[DFT (r2SCAN)] In2 Pd1 Pt1 (P3̄m1, no. 164), (112̄0) face: workfunction = 4.28 eV
[DFT (r2SCAN)] alpha-gallium oxide (R3̄c, no. 167): bulk modulus = 235 GPa [observed: bulk modulus = 220 GPa (powder, synchrotron X-ray diffraction in a diamond-anvil cell)]
[RPBE] Au2 Cd3 Hg2 Rh2 (Cmmm, no. 65), (010) face (remark: relaxed again to a volume 11% larger than its try's): RPBE ΔE_ads(*O) = 2.65 eV, energy of adsorption of OOH (GGA-RPBE) = 4.12 eV, RPBE adsorption energy of O relative to that of OOH = -1.47 eV
[DFT (r2SCAN)] Be2 Cu2 Ni1 (P4/mbm, no. 127): bulk modulus = 164 GPa